## monoclinic Nb2TiN3 [C2/m], +1.5% isotropic strain within the (001) plane
SevenNet-l3i5 (machine-learned potential) results
mean atomic volume: 10.7 Å³ per atom

## body-centered cubic tantalum metal
MS2 results
mean atomic volume: 17.6 Å³ per atom
observed: volume = 18.06 Å³/atom (diffraction)

## orthorhombic WTiGe2 [Pmm2]
WC results
mean atomic volume: 15.6 Å³ per atom

## orthorhombic ordered W0.5Mo0.5N [Pmm2]
RPBE results
mean atomic volume: 10.4 Å³ per atom

## MgSnSe2 [P4/mmm]
PBE results
mean atomic volume: 24.8 Å³ per atom

## tetragonal Ta2InLiN4 [I-4m2]
PBEsol results
mean atomic volume: 10.5 Å³ per atom

## CuPt-type In0.5Al0.5P
LDA results
mean atomic volume: 22.6 Å³ per atom

## Sb2Se2Te [R-3m], +1% biaxial strain in the (0001) plane
r2SCAN+rVV10 results
mean atomic volume: 29.2 Å³ per atom
observed: unstrained Sb2Se2Te (R3m): volume = 28.79 Å³/atom (diffraction)

## rhombohedral Ta3Zr2N5 [R-3m]
PBE results
mean atomic volume: 11.3 Å³ per atom

## orthorhombic tantala (Ta2O5) [Pmm2], P = 5 GPa
PET-OMat-S (machine-learned potential) results
mean atomic volume: 12.5 Å³ per atom
observed: Ta2O5 (Pmmm) at ambient pressure: volume = 12.73 Å³/atom (diffraction)

## rhombohedral Al5ScN6 [R32]
revPBE results
mean atomic volume: 10.7 Å³ per atom

## tetragonal ordered Hf0.5Zr0.5O2 [P-4m2], -1% uniaxial strain parallel to [001]
PBEsol results
mean atomic volume: 10.9 Å³ per atom

## orthorhombic Sn2Ni8ZrBa [Cmmm], -2.25% uniaxial strain parallel to [100]
MACE-MPA-0 (machine-learned potential) results
mean atomic volume: 15.7 Å³ per atom

## rhombohedral YAgS2 [R-3m]
PET-MAD-S 1.6 (machine-learned potential) results
mean atomic volume: 21.5 Å³ per atom

## monoclinic cobalt diantimonide [P2_1/c], +0.5% uniaxial strain parallel to [100]
PBE results
mean atomic volume: 20.5 Å³ per atom

## rhombohedral CaK2C2O6 [R-3m]
PBEsol+D3 results
mean atomic volume: 13.3 Å³ per atom
observed: volume = 13.80 Å³/atom (diffraction)

## tetragonal Nb4NaO5F [P4/mmm], -2% isotropic strain within the (001) plane
PET-OMAD-S (machine-learned potential) results
mean atomic volume: 12.5 Å³ per atom

## RuO2 [P42/mnm], at 9 GPa
PBEsol results
mean atomic volume: 10.0 Å³ per atom
observed: RuO2 (P42/mnm) at ambient pressure: volume = 10.45 Å³/atom (diffraction)

## Al4Te2SeS [P3m1], +1.6% biaxial strain in the (0001) plane
PBE+D3(BJ) results
mean atomic volume: 27.1 Å³ per atom

## trigonal In6PAs5 [P3m1]
PBEsol results
mean atomic volume: 27.7 Å³ per atom

## cubic Pb3Y [Pm-3m]
SevenNet-0 (machine-learned potential) results
mean atomic volume: 29.3 Å³ per atom
observed: volume = 28.05 Å³/atom (diffraction)

## trigonal tellurium [P3_121], -0.75% isotropic strain within the (11-20) plane
LDA results
mean atomic volume: 31.8 Å³ per atom
observed: unstrained Te (P3121): volume = 33.94 Å³/atom (diffraction)

## tetragonal MnLaPS [P4/nmm], P = 4 GPa
PBEsol results
mean atomic volume: 17.4 Å³ per atom

## orthorhombic CsGeClI2 [Pmmm]
revTPSS results
mean atomic volume: 38.1 Å³ per atom

## orthorhombic ordered Ge0.75Si0.25O2 [Cmmm]
rigid-ion Morse (force field) results
mean atomic volume: 9.1 Å³ per atom

## orthorhombic ordered InP0.8As0.2 [Imm2]
PBE results
mean atomic volume: 27.0 Å³ per atom

## rhombohedral CaPbF4 [R-3m]
PBEsol results
mean atomic volume: 15.2 Å³ per atom

## body-centered cubic palladium
PET-OMat-S (machine-learned potential) results
mean atomic volume: 15.4 Å³ per atom
observed: Pd (Fm-3m): volume = 14.71 Å³/atom (diffraction)

## tetragonal BTO, +2% isotropic strain within the (001) plane
PBEsol results
mean atomic volume: 12.9 Å³ per atom
observed: unstrained BaTiO3 (P4mm): volume = 12.85 Å³/atom (diffraction)

## trigonal ordered Sn0.5Si4.5C [P3], -1% isotropic strain within the (0001) plane
PBE results
mean atomic volume: 17.2 Å³ per atom

## tetragonal MoWN [I4_1md], -2% uniaxial strain parallel to [110]
PBE results
mean atomic volume: 12.1 Å³ per atom

## Ge7Si [P3m1], +3% biaxial strain in the (0001) plane
Tersoff (force field) results
mean atomic volume: 23.4 Å³ per atom